First-principles data

crystal	space group	system	theory	remark	result	experiment
Fe2Ru5Si	#55	-	r²SCAN	not the ground state	atomic volume 13.0 Å³/atom	-
TaNi7	I4/mmm	-	GGA-PBEsol	-	formation energy -0.18 eV/atom	-
Ti3VRu2Si4	#38	+3% uniaxial strain along [010]	TM	-	magnetization M 0.09 μB per atom	-
SmScP2	#166	-	WC	-	density of states within about 0.2 eV of the Fermi energy 3.351 states/eV per atom; mean Fermi velocity ⟨v_F⟩ 0.591 10⁵ m/s; spin polarization near the Fermi level 94.48 %; maximum spin magnetic moment on a single atom 5.326 Bohr magnetons	-
Ga3Al3As4Sb2	P3m1	-	PET-OMAD-S (machine-learned potential)	-	formation energy -0.24 eV/atom	-
Mo2Ir	#63	on the lattice of Fe2Ir	r²SCAN	-	density of states within about 0.2 eV of the Fermi energy 0.647 states/eV per atom	-
BaBiSe2F	#129	+0.5% uniaxial strain along [110]	HSE	-	theoretical bandgap 1.10 eV	-
MnCo3	R-3m	-	optB86b-vdW	-	density of states within about 0.4 eV of the Fermi energy 1.859 states/eV per atom; spin polarization near the Fermi level -12.57 %; maximum spin magnetic moment on a single atom 2.587 Bohr magnetons	Co0.75Mn0.25 (alloy, Fm-3m): ordered moment 0.6 μB (for Co, average moment)